First-principles data

Task: estimate the DFT (PBEsol) result for Nb3Zn2 (I4/mmm, #139).
Answer: DOS near E_F (about ±0.2 eV) 0.795 states/eV per atom, polycrystalline shear modulus in the Voigt-Reuss-Hill approximation 21.79 GPa, modulus of elasticity (Hill average) 62.16 GPa, c11 195.7 GPa, c12 126.4 GPa and c13 105.0 GPa

Task: estimate the r2SCAN meta-GGA result for BaYZn2Ge2 (P-3m1, #164) (on the lattice of BaCaZn2Ge2).
Answer: DOS near E_F (about ±0.2 eV) 0.589 states/eV per atom, intraband plasma frequency ω_p (isotropic average) 2.891 eV, in-plane Drude plasma frequency 3.420 eV, direction-averaged ρλ 21.60 10⁻¹⁶ Ω m² and ρ_0λ within the basal plane 15.93 10⁻¹⁶ Ω m²

Q: What does OFR2 give for Ti3Pd (I4/mmm, #139) (remark: doubtful: the average over energy may be far from the value at the Fermi level itself, and can even change the other way)?
A: The DOS near E_F (about ±0.2 eV) is 1.487 states/eV per atom.

Task: estimate the DFT-LDA result for CuGa7 (Fm-3m, #225) (on the lattice of AgGa7).
Answer: DOS near E_F (about ±0.2 eV) 0.331 states/eV per atom

Task: estimate the optB88-vdW result for RuGe (R-3m, #166) (on the lattice of PtGe).
Answer: DOS near E_F (about ±0.2 eV) 1.337 states/eV per atom and mean Fermi speed 2.718 10⁵ m/s

Q: What does DFT (PBEsol) give for aluminium?
A: The DOS near E_F (about ±0.2 eV) is 0.385 states/eV per atom, the mean Fermi speed is 14.91 10⁵ m/s, the intraband plasma frequency ω_p (isotropic average) is 12.43 eV and the direction-averaged ρλ is 5.041 10⁻¹⁶ Ω m².
In experiments on it, the plasma energy is 12.5 eV (Drude fit to optical data) and the product of resistivity and mean free path is 7.6 10⁻¹⁶ Ω m² (single crystal, by Fuchs' model, residual resistivity against thickness).

Q: What does DFT-LDA give for SbRh3 (Pm-3m) (+2.4% biaxial strain in the (001) plane, other dimensions held)?
A: The DOS near E_F (about ±0.2 eV) is 0.646 states/eV per atom, the mean Fermi speed is 3.105 10⁵ m/s, the E(ε) − E(0) is 26.79 meV per atom and the average in-plane stress (σ_xx + σ_yy)/2 (tensile > 0) is 11.12 GPa.

Task: estimate the DFT (PBEsol) result for Sc2SbBi (P63/mmc, #194) (+1.5% biaxial strain in the (0001) plane).
Answer: DOS near E_F (about ±0.2 eV) 0.237 states/eV per atom, E(ε) − E(0) 3.554 meV per atom and average in-plane stress (σ_xx + σ_yy)/2 (tensile > 0) 1.403 GPa

Q: What does DFT (PBEsol) give for RuPtAl2 (P4/mmm)?
A: The DOS near E_F (about ±0.2 eV) is 0.179 states/eV per atom, the mean Fermi speed is 7.231 10⁵ m/s, the polycrystalline shear modulus in the Voigt-Reuss-Hill approximation is 117.7 GPa, the modulus of elasticity (Hill average) is 299.2 GPa, the c11 is 373.3 GPa and the c12 is 137.3 GPa.

Task: estimate the HSE06 hybrid DFT result for Ga2Al3PBi4 (R3m, #160).
Answer: DOS near E_F (about ±0.2 eV) 0.027 states/eV per atom

Q: What does DFT-LDA give for Cu3AsSe4 (P-43m, #215) (at 0.5 GPa)?
A: The DOS near E_F (about ±0.2 eV) is 0.421 states/eV per atom.

Task: estimate the r²SCAN+rVV10 result for WSnS2Se2 (P-3m1, #164).
Answer: DOS near E_F (about ±0.2 eV) 0.241 states/eV per atom

Task: estimate the DFT-LDA result for YNi2GeAs (I4mm) (on the lattice of YNi2GeP).
Answer: DOS near E_F (about ±0.2 eV) 0.415 states/eV per atom

Q: What does DFT-LDA give for MgZnSn (P63mc)?
A: The DOS near E_F (about ±0.2 eV) is 0.258 states/eV per atom.

Q: What does HSE06 hybrid DFT give for RbCO3 (R-3c, #167) (-3.6% biaxial strain in the (11-20) plane) (remark: doubtful: the average over energy may be far from the value at the Fermi level itself, and can even change the other way)?
A: The DOS near E_F (about ±0.2 eV) is 1.076 states/eV per atom.

Q: What does DFT-LDA give for CaMgPd6 (P4/mmm, #123)?
A: The DOS near E_F (about ±0.2 eV) is 0.912 states/eV per atom.

Task: estimate the OFR2 result for L10 VPt (+4.5% biaxial strain in the (100) plane, other dimensions held).
Answer: DOS near E_F (about ±0.2 eV) 0.799 states/eV per atom, mean Fermi speed 4.099 10⁵ m/s, E(ε) − E(0) 101.8 meV per atom and average in-plane stress (σ_xx + σ_yy)/2 (tensile > 0) 23.67 GPa

Task: estimate the r²SCAN+SOC result for TaNi5 (Cmmm, #65).
Answer: DOS near E_F (about ±0.2 eV) 0.770 states/eV per atom

Q: What does DFT (PBEsol) give for HfNbF6 (Fm-3m, #225) (remark: doubtful: a missing or small moment may come from starting with too little spin, or none)?
A: The DOS near E_F (about ±0.2 eV) is 1.217 states/eV per atom.

Task: estimate the GFN1-xTB (tight binding) result for Ge6SiC (P3m1) (-0.75% biaxial strain in the (0001) plane).
Answer: DOS near E_F (about ±0.2 eV) 0.127 states/eV per atom, E(ε) − E(0) 1.270 meV per atom and average in-plane stress (σ_xx + σ_yy)/2 (tensile > 0) -1.312 GPa

Task: estimate the HSE06 hybrid DFT result for ScTaP2 (P4/mmm, #123) (on the lattice of ScZrP2).
Answer: DOS near E_F (about ±0.2 eV) 0.457 states/eV per atom and mean Fermi speed 7.548 10⁵ m/s

Task: estimate the AM05 result for Cu2Sn3 (P-3m1, #164).
Answer: DOS near E_F (about ±0.2 eV) 0.393 states/eV per atom

Q: What does DFT-LDA give for Ti4C2GeZn (P-6m2, #187)?
A: The DOS near E_F (about ±0.2 eV) is 0.526 states/eV per atom.

Task: estimate the TASK result for TaCo2B2 (I4/mmm, #139) (-2.25% biaxial strain in the (110) plane, other dimensions held).
Answer: DOS near E_F (about ±0.2 eV) 0.435 states/eV per atom